DFT results

Formula & Symmetry & Theory & Remark & Result & expt. \\
\hline
fluorite-type Cl$_2$Sr & - & PET-OMAD-S (machine-learned potential) & - & Voigt–Reuss–Hill shear modulus 14.50 GPa; aggregate Young's modulus Y (VRH) 38.43 GPa; elastic tensor component C$_{11}$ 70.65 GPa; elastic tensor component C$_{12}$ 19.53 GPa; elastic tensor component C$_{44}$ 9.74 GPa; Poisson's ratio (Voigt–Reuss–Hill average) 0.325 & shear modulus = 14.34 GPa (fluorite, single crystal, 300 K, isotropic Hill average from single-crystal elastic constants, ultrasonic pulse), C11 = 68 GPa (fluorite, single crystal, 300 K, ultrasonic), C12 = 16.4 GPa, C44 = 9.72 GPa, Poisson's ratio = 0.313 (fluorite, 300 K, Hill average of single-crystal constants, pulse ultrasonic elastic constants) \\
Al$_3$InP$_4$ & R3m & PET-OMAD-S (machine-learned potential) & - & Voigt–Reuss–Hill shear modulus 37.65 GPa; aggregate Young's modulus Y (VRH) 97.23 GPa; elastic tensor component C$_{11}$ 135.0 GPa; elastic tensor component C$_{12}$ 52.82 GPa; elastic tensor component C$_{13}$ 43.76 GPa; elastic tensor component C$_{33}$ 148.2 GPa & - \\
Hf$_2$N$_4$TiZr & I-4m2 & SevenNet-l3i5 (machine-learned potential) & - & Voigt–Reuss–Hill shear modulus 125.5 GPa; aggregate Young's modulus Y (VRH) 324.6 GPa; elastic tensor component C$_{11}$ 493.0 GPa; elastic tensor component C$_{12}$ 149.1 GPa; elastic tensor component C$_{13}$ 140.8 GPa; elastic tensor component C$_{33}$ 503.7 GPa & - \\
Ir & - & PET-OMAD-S (machine-learned potential) & - & Voigt–Reuss–Hill shear modulus 260.1 GPa; aggregate Young's modulus Y (VRH) 637.1 GPa; elastic tensor component C$_{11}$ 675.4 GPa; elastic tensor component C$_{12}$ 240.9 GPa; elastic tensor component C$_{44}$ 293.4 GPa; Poisson's ratio (Voigt–Reuss–Hill average) 0.225 & shear modulus = 210 GPa (fcc), Young's modulus = 528 GPa, C11 = 580 GPa (fcc, 298 K), C12 = 242 GPa (fcc, 298 K), C44 = 256 GPa (single crystal, 300 K), Poisson's ratio = 0.26 \\
zinc-blende AlAs & F-43m & DFT-PBEsol & - & Voigt–Reuss–Hill shear modulus 39.58 GPa; aggregate Young's modulus Y (VRH) 100.4 GPa; elastic tensor component C$_{11}$ 108.1 GPa; elastic tensor component C$_{12}$ 54.40 GPa; elastic tensor component C$_{44}$ 51.33 GPa & shear modulus = 44 GPa, Young's modulus = 116 GPa, C11 = 119.9 GPa (zincblende), C12 = 57.2 GPa (zinc blende, 300 K), C44 = 59.5 GPa (zinc blende, 300 K) \\
VZr2CN2 & I4mm & MACE-MPA-0 (machine-learned potential) & - & Voigt–Reuss–Hill shear modulus 133.7 GPa; aggregate Young's modulus Y (VRH) 336.7 GPa; elastic tensor component C$_{11}$ 415.5 GPa; elastic tensor component C$_{12}$ 148.2 GPa; elastic tensor component C$_{13}$ 125.4 GPa; elastic tensor component C$_{33}$ 471.7 GPa & - \\
CdS$_2$Zn & P-4m2 & DFT-PBEsol & - & Voigt–Reuss–Hill shear modulus 24.07 GPa; aggregate Young's modulus Y (VRH) 64.79 GPa; highest phonon frequency at q = 0 for the cell used in the calculation 306.6 cm^-1; alloy formation enthalpy from the F-43m parent compounds ZnS and CdS 16.13 meV atom⁻¹; Poisson's ratio (Voigt–Reuss–Hill average) 0.346; longitudinal wave speed c$_L$ in a polycrystal 4.709 km s⁻¹ & - \\
Al$_3$PSb$_2$ & Imm2 & DFT-PBEsol & - & Voigt–Reuss–Hill shear modulus 33.11 GPa; aggregate Young's modulus Y (VRH) 84.42 GPa; Poisson's ratio (Voigt–Reuss–Hill average) 0.275; empirically estimated Vickers hardness 5.000 GPa; longitudinal wave speed c$_L$ in a polycrystal 5.310 km s⁻¹ & - \\
CaF2-type NiSi$_2$ & - & PET-OMAD-S (machine-learned potential) & - & Voigt–Reuss–Hill shear modulus 49.34 GPa; aggregate Young's modulus Y (VRH) 133.9 GPa; elastic tensor component C$_{11}$ 215.9 GPa; elastic tensor component C$_{12}$ 125.4 GPa; elastic tensor component C$_{44}$ 52.27 GPa; highest phonon frequency at q = 0 for the cell used in the calculation 392.8 cm^-1 & - \\
Cd4Se3S & Cm & PET-OMAD-S (machine-learned potential) & - & Voigt–Reuss–Hill shear modulus 14.75 GPa; aggregate Young's modulus Y (VRH) 40.48 GPa; highest phonon frequency at q = 0 for the cell used in the calculation 257.4 cm^-1; alloy formation enthalpy from the P63mc parent compounds CdSe and CdS 4.371 meV atom⁻¹; Poisson's ratio (Voigt–Reuss–Hill average) 0.372; longitudinal wave speed c$_L$ in a polycrystal 3.639 km s⁻¹ & - \\
AlGaP$_2$ & P-4m2 & PET-OMAD-S (machine-learned potential) & - & Voigt–Reuss–Hill shear modulus 43.53 GPa; aggregate Young's modulus Y (VRH) 110.7 GPa; elastic tensor component C$_{11}$ 147.6 GPa; elastic tensor component C$_{12}$ 32.63 GPa; elastic tensor component C$_{13}$ 60.88 GPa; elastic tensor component C$_{33}$ 120.3 GPa & - \\
Cu$_2$PtRh & I4/mmm & SevenNet-l3i5 (machine-learned potential) & doubtful: it relaxed to a cell whose proportions differ from the given one's by over 8% & Voigt–Reuss–Hill shear modulus 45.24 GPa; aggregate Young's modulus Y (VRH) 124.8 GPa; elastic tensor component C$_{11}$ 263.5 GPa; elastic tensor component C$_{12}$ 130.9 GPa; elastic tensor component C$_{13}$ 171.4 GPa; elastic tensor component C$_{33}$ 165.2 GPa & - \\
CdF$_6$Sn & R-3 & DFT-PBEsol & - & Voigt–Reuss–Hill shear modulus 14.66 GPa; aggregate Young's modulus Y (VRH) 32.95 GPa; elastic tensor component C$_{11}$ 28.92 GPa; elastic tensor component C$_{12}$ -4.89 GPa; elastic tensor component C$_{13}$ 16.29 GPa & - \\
FLi & - & DFT-PBE & - & Voigt–Reuss–Hill shear modulus 46.74 GPa; aggregate Young's modulus Y (VRH) 113.9 GPa; elastic tensor component C$_{11}$ 109.9 GPa; elastic tensor component C$_{12}$ 46.13 GPa; elastic tensor component C$_{44}$ 60.38 GPa & shear modulus = 45 GPa, Young's modulus = 110 GPa, C11 = 113.7 GPa (B1, single crystal, 298 K, adiabatic), C12 = 46 GPa (cubic, single crystal, 298 K), C44 = 63.64 GPa (NaCl type, single crystal, 298 K) \\
AuCuSn$_2$ & P-3m1 & PET-MAD-S 1.6 (machine-learned potential) & - & Voigt–Reuss–Hill shear modulus 27.66 GPa; aggregate Young's modulus Y (VRH) 74.64 GPa; elastic tensor component C$_{11}$ 111.6 GPa; elastic tensor component C$_{12}$ 72.06 GPa; elastic tensor component C$_{13}$ 56.02 GPa; elastic tensor component C$_{33}$ 154.5 GPa & - \\
zinc-blende BeTe & - & DFT-PBEsol & - & Voigt–Reuss–Hill shear modulus 41.33 GPa; aggregate Young's modulus Y (VRH) 101.2 GPa; elastic tensor component C$_{11}$ 101.6 GPa; elastic tensor component C$_{12}$ 40.83 GPa; elastic tensor component C$_{44}$ 50.80 GPa & BeTe (F-43m): C11 = 89 GPa (film, Raman frequencies of folded acoustic phonons) \\